| formula | space group | system | theory | result | experiment |
|---|---|---|---|---|---|
| Al2ScInN4 | No. 111 | - | PBE | elastic constant C33 231.2 GPa; elastic constant C44 91.37 GPa; Poisson's ratio from the Hill-averaged bulk and shear moduli 0.307; longitudinal wave speed c_L in a polycrystal 7.582 km s⁻¹; polycrystalline shear wave velocity 3.998 km s⁻¹; Debye temperature derived from elastic moduli 568.6 K | - |
| stishovite (SiO2) | - | external pressure of 8 GPa | PBEsol+D3(BJ) | calculated energy band gap 5.71 eV | SiO2 (P42/mnm) at ambient pressure: optical gap = 8.75 eV (single crystal, 290 K, optical absorption threshold) |